Calculated properties

[HISS] orthorhombic HfCaO3 (space group Pnma): calculated largest energy gap near the Fermi level = 7.034 eV, calculated HOMO-LUMO energy gap ΔE_HL = 7.034 eV
[DFT-PBEsol] InNaK2Sb2 (space group Cmce), Ga atom occupying an In lattice site (Ga_In), site fraction 1/4: calculated largest energy gap near the Fermi level = 0.629 eV, calculated HOMO-LUMO energy gap ΔE_HL = 0.629 eV
[DFT-HSE06] ScNa2KI6 (space group R3): calculated largest energy gap near the Fermi level = 3.683 eV, calculated HOMO-LUMO energy gap ΔE_HL = 3.683 eV
[DFT-HSE06] RaLi2SiS4 (space group I-42m): calculated largest energy gap near the Fermi level = 3.847 eV, calculated HOMO-LUMO energy gap ΔE_HL = 3.847 eV
[DFT-PBEsol] NaH4AsO5 (space group P21/m): calculated largest energy gap near the Fermi level = 4.056 eV, calculated HOMO-LUMO energy gap ΔE_HL = 4.056 eV
[DFT-HSE06] Ga3In2P3S3 (space group Pm), neutral missing P atom (v_P) (next to 4 Ga), 33 atoms/cell (remark: doubtful: the k-mesh, or the interpolation on it, may be too coarse): calculated largest energy gap near the Fermi level = 1.137 eV, total magnetic moment per cell = 0.000 μB, highest spin magnetic moment among all atomic sites = 0.000 μB
[DFT-PBEsol] SnLiBr3 (space group P-1), I atom occupying a Br lattice site (I_Br) (next to 1 Li), site fraction 1/18 (remark: doubtful: it relaxed to a cell whose proportions differ from the given one's by over 8%): calculated largest energy gap near the Fermi level = 2.360 eV, calculated HOMO-LUMO energy gap ΔE_HL = 2.360 eV
[GW (G0W0@r²SCAN)] BaGeAs2O8 (space group C2/m): calculated largest energy gap near the Fermi level = 6.015 eV, calculated HOMO-LUMO energy gap ΔE_HL = 6.015 eV
[r²SCAN+rVV10] CrCa2PO7 (space group Cm), neutral missing O atom (v_O) (site 1 of 5), 33 atoms/cell: calculated largest energy gap near the Fermi level = 0.979 eV, calculated HOMO-LUMO energy gap ΔE_HL = 0.000 eV
[DFT-HSE06] AgCsSe4 (space group P212121): calculated largest energy gap near the Fermi level = 2.160 eV, calculated HOMO-LUMO energy gap ΔE_HL = 2.160 eV; vs measured: band gap = 1.63 eV (optical diffuse reflectance)
[DFT (LDA)] Cd2MgS2Se (space group Cm), neutral missing S atom (v_S) (site 4 of 4), 36 atoms/cell: calculated largest energy gap near the Fermi level = 1.408 eV, calculated HOMO-LUMO energy gap ΔE_HL = 1.408 eV
[DFT-HSE06] Li2TlSbBr6 (space group R-3), I substituting for Br, 1 in 18: calculated largest energy gap near the Fermi level = 3.096 eV, calculated HOMO-LUMO energy gap ΔE_HL = 3.096 eV